First-principles data

According to DFT (PBEsol), fcc lanthanum metal has a volume per atom of 34.1 Å³ per atom. Experimentally, it has a volume of 37.30 Å³/atom (diffraction).
At the DFT-LDA level, β-potassium bismuth disulfide shows a volume per atom of 26.0 Å³ per atom. When KBiS2 (R-3m) is measured, the volume is 27.18 Å³/atom (293 K, diffraction).